First-principles data

compound  space group  case  method  remark  result  experiment
stannite-type HgCu₂GeS₄  -  phosphorus dopant on a germanium site, 1-in-4 replacement  HSE06  -  calculated widest gap near the Fermi level 1.023 eV; calculated gap between filled and empty levels 0.000 eV  undoped HgCu2GeS4 (high-temperature orthorhombic, Pmn21): band gap = 1.6 eV
In₆Cu₄IrCo  C2/m  -  N12  -  density of states within about 0.4 eV of the Fermi level 0.370 states/eV per atom  -
(0 1 0) RhMo₂Ta₃ surface  Cmmm  film thickness 20.1 Å  vdW-DF-cx  -  density of states within about 0.2 eV of the Fermi level 0.730 states/eV per atom  -
Ga5AlP4As2  Cm  (010) surface, 17.5 Å film  r²SCAN  -  electron affinity 4.18 eV  -
(0001) ZnPt₆La₂ surface  P3̄m1  film thickness 6.1 Å  r²SCAN  -  density of states within about 0.2 eV of the Fermi level 0.288 states/eV per atom  -
Al₂TeSeS₃  Cm  -  rev-vdW-DF2  -  formation energy -0.67 eV/atom  -
In₄PAs₂Sb  P1  neutral missing indium atom (next to 2 As and 2 Sb), 32-site supercell, all Δμ = 0 relative to the elemental phases  PET-OMat-S (machine-learned potential)  -  formation energy 2.14 eV  -
Sn₃Ge₄S₃Te₄  Cm  neutral missing sulfur atom (site 1 of 3), 42-site supercell, all Δμ = 0 relative to the elemental phases  rev-vdW-DF2  doubtful: it includes the strain energy of another functional's geometry  formation energy 2.31 eV  -
(1 0 0) InYSe₃ surface  P2₁/m  film thickness 7.0 Å  r²SCAN  -  ionization potential 5.90 eV  -
(112̄0) Ni₂TiHfSi₂ surface  R3m  film thickness 9.9 Å  HSE06  -  ionization potential 4.17 eV  -
Fe2Co2PtNi3  Pmm2  neutral Fe vacancy (next to 2 Co, 6 Ni and 4 Pt), 32-atom cell  r²SCAN  -  density of states within about 0.4 eV of the Fermi level 0.690 states/eV per atom; spin polarisation near the Fermi level -60.68 %; net spin moment of the cell 45.67 μB; largest spin moment on one atom 3.256 μB  -
Mo₃TaSe₇Te  Cm  neutral missing molybdenum atom (next to 6 Se), 24 atoms/cell  HSE12s  -  density of states within about 0.4 eV of the Fermi level 0.220 states/eV per atom  -
Y2Sc3  I4/mmm  -  PET-OMAD-S (machine-learned potential)  -  elastic constant C44 31.13 GPa; Poisson's ratio (Hill average) 0.276; longitudinal speed of sound in a polycrystal 4.333 km/s; transverse speed of sound in a polycrystal 2.409 km/s; elastic Debye temperature 268.5 K  -
Ni₄Mg₃Ca₃O₁₂  Cmmm  -  SevenNet-l3i5 (machine-learned potential)  doubtful: the cell and its end members may not have kept one structure  energy of mixing from Ca3Ni2O6 and Mg3Ni2O6 in the I4/mmm structure 15.29 meV/atom  -
rutile RuO₂  -  cadmium dopant on a ruthenium site, x_Cd = 6.25%  GAM  -  density of states within about 0.4 eV of the Fermi level 0.685 states/eV per atom  -
RbMgSb  P4/nmm  -  GGA-PBEsol  -  elastic constant C13 13.22 GPa; elastic constant C33 31.64 GPa; elastic constant C44 9.89 GPa; Poisson's ratio (Hill average) 0.242; longitudinal speed of sound in a polycrystal 3.261 km/s; transverse speed of sound in a polycrystal 1.902 km/s  -
Sb₆STe₈  Cm  -  HSE06+D3  -  calculated smallest direct gap 0.632 eV  -
(0 1 0) ZnSe surface  Pmmn  film thickness 18.4 Å  mBEEF  -  electron affinity 3.92 eV  ZnSe (F-43m): electron affinity = 4.09 eV (approximate value)
(101̄0) Al₃CuZr₃Si₂ surface  P6̄2m  film thickness 11.6 Å  TASK  -  density of states within about 0.2 eV of the Fermi level 0.445 states/eV per atom  -
ZnCd₂MgTe₄  C2  iodine dopant on a tellurium site (site 1 of 5), 1-in-16 replacement  GGA-PBEsol  doubtful: it relaxed to a cell whose proportions differ from the given one's by over 8%  substitution energy 0.84 eV  -
(1 0 0) AlAgMg₆ surface  I4/mmm  film thickness 6.7 Å  GGA-PBEsol  -  surface energy 0.83 J/m2  -
Ni3Si  Pm-3m  V substituting for Ni, 1 in 24  r²SCAN  -  substitution energy 0.54 eV  -
(0 1 0) Al₂In₃As₄Sb surface  Imm2  film thickness 8.5 Å  vdW-DF-cx  -  ionization potential 4.81 eV  -
PtCu2Al  I-4m2  neutral Cu-on-Pt antisite, 32-atom cell  r²SCAN  -  density of states within about 0.4 eV of the Fermi level 0.333 states/eV per atom  -
B1 ZnO  -  arsenic dopant on a zinc site, 1-in-16 replacement  vdW-DF3-opt2  -  calculated widest gap near the Fermi level 0.621 eV; calculated gap between filled and empty levels 0.000 eV  undoped ZnO (P63mc): band gap = 3.37 eV (powder, 10 K, photoluminescence)
Pb₈AuAg₃Ca₄  I4̄2m  -  HSE06  -  calculated band gap 0.00 eV  -
Pd₄HfMg₃  I4/mmm  neutral carbon at an interstitial site, 32 atoms/cell  r²SCAN  -  density of states within about 0.4 eV of the Fermi level 0.443 states/eV per atom  -
Au₄RuSc₅  P4/mmm  lutetium dopant on a scandium site (site 1 of 3), x_Lu = 5%  HSE06  doubtful: the k-mesh, or the interpolation on it, may be too coarse  density of states within about 0.4 eV of the Fermi level 0.482 states/eV per atom  -
FeF₂  C2/m  -  WC  not the ground state  magnetic moment 1.33 μB/atom  FeF2 (amorphous): saturation moment per atom = 1.3 μB (film, approximate; saturated at high field, below 21 K, magnetization)
(112̄0) InVTiC surface  P6₃mc  film thickness 4.6 Å  MACE-MPA-0 (machine-learned potential)  -  surface energy 2.02 J/m2  -
Ti3Sn  Pm-3m  Pb substituting for Ti, 1 in 24  GGA-PBEsol  -  substitution energy 0.78 eV  -
Co₃Ti₅  P4/mmm  hafnium dopant on a titanium site (site 1 of 3), 1-in-20 replacement  r²SCAN  -  density of states within about 0.4 eV of the Fermi level 0.754 states/eV per atom; spin polarisation near the Fermi level 18.10 %; net spin moment of the cell 7.87 μB; largest spin moment on one atom 1.346 μB  -